Calculated properties

PBEsol+DMFT gives the barium yttrium iron oxide Ba₂YFe₃O₈ in P4/mmm (-1.5% biaxial strain in the (100) plane) a largest local d moment surviving at long times in the paramagnet of 4.648 Bohr magnetons and a largest equal-time local magnetic moment of any d shell of 4.680 Bohr magnetons. r2SCAN gives Sc3SnO2 in P63/mmc (+0.75% shear strain between [0001] and [1-100]) a mean nearest-neighbor separation of 2.367 angstrom, a minimum first-shell distance around Sn of 2.997 angstrom and a maximum first-shell bond length around tin of 3.219 angstrom. MACE-MPA-0 (machine-learned potential) predicts that intermetallic Ta₂WCo₉ in R3m (+1% biaxial strain in the (10-10) plane) has a volume of 12 Å^3/atom. PBEsol gives CaZrP2O8 in C2/m a volume of 13 Å^3/atom. r2SCAN predicts that the lanthanum cobalt boride LaCo₁₂B₆ in R3̄m (remark: doubtful) has a volume of 10 Å^3/atom. HSE06 predicts that the magnesium cadmium zinc selenide Mg₃CdZn₂Se₆ in Cm has an E_f of -1.1 eV per atom. r2SCAN predicts that intermetallic MgLaNi₄ in F4̄3m (-3% biaxial strain in the (001) plane) has a N(E) within ~0.2 eV of E_F of 0.905 states/eV per atom, an elastic strain energy of 13.98 meV atom⁻¹ and a mean in-plane stress (negative in compression) of -5.080 GPa. MS2 predicts that SbNO in I212121 (-1.5% uniaxial strain along [001]) has an effective mass of electrons of 0.47 m_e. r2SCAN predicts that intermetallic Fe₇Ni₅ in Pmm2 (remark: doubtful: it includes the strain energy of another functional's geometry) has an E_f of 0.0 eV per atom. r2SCAN gives CdV₂O₆ (cadmium metavanadate) in Amm2 (remark: doubtful) a hole effective mass m_h* harmonically averaged over directions of 2.059 m_e. r2SCAN predicts that CsCl-type CuZr (remark: without LO-TO splitting) has a top zone-centre optical mode of 155 cm^-1. HSE06 predicts that LuF₃ (lutetium fluoride) in P6₃/mmc has a volume of 11 Å^3/atom. r2SCAN+D3(BJ) gives Hf3PtS4Te4 in P2/m a volume of 26 Å^3/atom. OFR2 predicts that Pd2CuSn in P4/mmm has an E_f of -0.4 eV per atom. WC predicts that ordered PbS₀.₈Se₀.₂ in I4/m (remark: doubtful: the gap is so narrow that the bands may be crossed or inverted) has a calculated minimum direct band gap of 0.129 eV. PBEsol+SOC gives intermetallic NpIr₂ in Fd3̄m a calculated VBM–CBM gap of 0.0 eV. As measured, it has a band gap of 0 eV (a metal, no gap).